Calculated properties

Task: estimate the r2SCAN result for rhombohedral molybdenum silver chloride MoAgCl6 in R-3, no. 148.
Answer: lattice constant a 6.204 Å, c 17.13 Å, D_calc 3.634 g/cm3, average nearest-neighbor distance ⟨dNN⟩ 2.386 Å, shortest Cl–neighbor distance in the first coordination shell 2.342 Å and longest Cl–X distance (X = first-shell neighbor) 2.342 Å

Task: estimate the r2SCAN result for monoclinic nickel gold tin antimonide Ni3AuSn2Sb in Cm, no. 8 (+2% biaxial strain in the (001) plane).
Answer: lattice constant a 12.25 Å, length of lattice vector b 4.123 Å, c 5.188 Å, D_calc 9.805 g/cm3, average nearest-neighbor distance ⟨dNN⟩ 2.575 Å and shortest Au–neighbor distance in the first coordination shell 2.596 Å

Task: estimate the r²SCAN+rVV10 result for trigonal GeSb4S7 in P-3m1, no. 164.
Answer: lattice constant a 3.875 Å, c 21.67 Å, D_calc 4.621 g/cm3 and average nearest-neighbor distance ⟨dNN⟩ 2.688 Å

Task: estimate the r2SCAN result for trigonal palladium nickel tin antimonide Pd7Ni2Sn2Sb in P-3m1, no. 164 (at 12 GPa).
Answer: lattice constant a 4.348 Å, c 10.69 Å, D_calc 11.59 g/cm3, average nearest-neighbor distance ⟨dNN⟩ 2.632 Å, shortest Sn–neighbor distance in the first coordination shell 2.645 Å and longest Sn–X distance (X = first-shell neighbor) 3.125 Å

Q: What does PBEsol give for tetragonal Cr-Pt-Ag compound CrPt9Ag2 in P4/mmm, no. 123 (spins ferromagnetic)?
A: The lattice constant a is 3.910 Å, the c is 11.76 Å, the D_calc is 18.69 g/cm3 and the average nearest-neighbor distance ⟨dNN⟩ is 2.732 Å.

Task: estimate the HSE06 result for monoclinic ordered RbTe0.75Se0.25 in Pm, no. 6 (-3% biaxial strain in the (001) plane).
Answer: lattice constant a 5.788 Å, length of lattice vector b 4.679 Å, c 11.30 Å, D_calc 4.362 g/cm3, average nearest-neighbor distance ⟨dNN⟩ 3.148 Å and shortest Rb–neighbor distance in the first coordination shell 3.499 Å

Task: estimate the PBEsol result for Ti2TaMoCo12 in Fmm2 (at 2.5 GPa).
Answer: lattice constant a 8.040 Å, length of lattice vector b 10.04 Å, c 8.860 Å, D_calc 10.03 g/cm3, average nearest-neighbor distance ⟨dNN⟩ 2.447 Å and shortest Ti–neighbor distance in the first coordination shell 2.500 Å

Task: estimate the r2SCAN result for orthorhombic Ni-In compound Ni2In in Cmcm, no. 63 (+1.5% uniaxial strain along [100]).
Answer: lattice constant a 3.622 Å, length of lattice vector b 11.51 Å, c 3.904 Å, D_calc 9.479 g/cm3, average nearest-neighbor distance ⟨dNN⟩ 2.558 Å and shortest Ni–neighbor distance in the first coordination shell 2.556 Å

Task: estimate the r2SCAN result for tetragonal Y-Cu-Ga compound Y5Cu4Ga in P4/mmm, no. 123.
Answer: lattice constant a 3.483 Å, c 17.46 Å, D_calc 6.023 g/cm3, average nearest-neighbor distance ⟨dNN⟩ 3.009 Å, shortest Y–neighbor distance in the first coordination shell 2.998 Å and longest Y–X distance (X = first-shell neighbor) 3.680 Å

In experiments on MgTiO3 (LiNbO3-type, R3c), a = 5.077, c = 13.716 Å (quenched from 21 GPa and 1600 °C, measured at ambient pressure, powder X-ray diffraction). In experiments on unstrained MgTiO3 (R-3), the density is 3.91 g/cm³ (single crystal, synthetic crystals, specific gravity).
Task: estimate the HSE06 result for LiNbO3-type MgTiO3 (-2% biaxial strain in the (0001) plane).
Answer: lattice constant a 4.959 Å, c 13.89 Å, D_calc 4.047 g/cm3, average nearest-neighbor distance ⟨dNN⟩ 1.867 Å, shortest O–neighbor distance in the first coordination shell 1.831 Å and longest O–X distance (X = first-shell neighbor) 2.119 Å

Task: estimate the PBEsol result for Ni3Fe in Pmmn (-3% biaxial strain in the (001) plane).
Answer: lattice constant a 3.877 Å, length of lattice vector b 4.790 Å, c 4.405 Å, D_calc 9.413 g/cm3, average nearest-neighbor distance ⟨dNN⟩ 2.388 Å and shortest Ni–neighbor distance in the first coordination shell 2.380 Å

Task: estimate the r2SCAN result for TiW2Mn in P4/nmm.
Answer: lattice constant a 4.345 Å, c 6.176 Å, D_calc 13.40 g/cm3, average nearest-neighbor distance ⟨dNN⟩ 2.633 Å, shortest W–neighbor distance in the first coordination shell 2.640 Å and longest W–X distance (X = first-shell neighbor) 3.250 Å

Q: What does r2SCAN give for orthorhombic HfZrTi2Nb4Ge4 in Amm2, no. 38 (+2% uniaxial strain along [100])?
A: The lattice constant a is 5.497 Å, the length of lattice vector b is 5.393 Å, the c is 14.54 Å, the D_calc is 7.919 g/cm3, the average nearest-neighbor distance ⟨dNN⟩ is 2.702 Å and the shortest Ge–neighbor distance in the first coordination shell is 2.688 Å.

As measured, unstrained ZrB12 (cubic, Fm-3m) has a = 7.408 Å and a density of 3.63 g/cm³.
Q: What does r2SCAN give for ZrB12 in Fm-3m (+2.4% biaxial strain in the (111) plane)?
A: The lattice constant a is 7.500 Å, the D_calc is 3.480 g/cm3, the average nearest-neighbor distance ⟨dNN⟩ is 1.788 Å, the shortest Zr–neighbor distance in the first coordination shell is 2.765 Å, the longest Zr–X distance (X = first-shell neighbor) is 2.806 Å and the (111) out-of-plane strain is -0.434 %.

Experiment gives Ge3N4 (P63/m) a = 8.032 Å (powder diffraction). Experiment gives Ge3N4 (rhombohedral, R-3) a density of 5.25 g/cm³ (pycnometry).
Task: estimate the HSE06 result for phenacite-type Ge3N4.
Answer: lattice constant a 8.026 Å, c 3.074 Å, D_calc 5.304 g/cm3, average nearest-neighbor distance ⟨dNN⟩ 1.830 Å, shortest Ge–neighbor distance in the first coordination shell 1.828 Å and longest Ge–X distance (X = first-shell neighbor) 1.840 Å

Q: What does r2SCAN give for monoclinic Cu-Li-Al compound Cu4LiAl in C2/m, no. 12 (-1% uniaxial strain along [001])?
A: The lattice constant a is 8.130 Å, the length of lattice vector b is 3.597 Å, the c is 5.192 Å, the D_calc is 6.645 g/cm3, the average nearest-neighbor distance ⟨dNN⟩ is 2.552 Å and the shortest Li–neighbor distance in the first coordination shell is 2.555 Å.